Calculated properties

MgCd4SeTe4 [R3m]; r²SCAN; average volume per atom 33.7 Å^3/atom
Zr4CoGa [P4/mcc]; PET-OMat-S (machine-learned potential); average volume per atom 19.5 Å^3/atom
CsReCl6 [R-3m]; MACE-MPA-0 (machine-learned potential); average volume per atom 32.7 Å^3/atom
rock-salt CdS [Fm-3m], under biaxial strain of +3.6% in the (111) plane; HSE; average volume per atom 21.1 Å^3/atom [measured: unstrained CdS (F-43m): volume = 24.81 Å³/atom (diffraction)]
COTe [R3m]; DFT-LDA; average volume per atom 23.4 Å^3/atom
Ca2Ga2O5 [Ima2], +2.4% [010] uniaxial strain; PET-OMAD-S (machine-learned potential); average volume per atom 12.1 Å^3/atom
Ru5Ni4 [I4/mmm]; SevenNet-l3i5 (machine-learned potential); average volume per atom 12.6 Å^3/atom
Sn2PtSe6 [P-3m1]; r²SCAN+rVV10; average volume per atom 24.7 Å^3/atom
FeCo7 [Fm-3m], under biaxial strain of -2% in the (001) plane; GGA-PBEsol; average volume per atom 10.3 Å^3/atom
In4Al3P4As3 [R3m], at 1.5 GPa; MACE-MPA-0 (machine-learned potential); average volume per atom 24.6 Å^3/atom
Ta3Ge [I-4]; GGA-PBEsol; average volume per atom 17.0 Å^3/atom
Hg6S3SeTe2 [Cm]; GGA-PBEsol; average volume per atom 28.9 Å^3/atom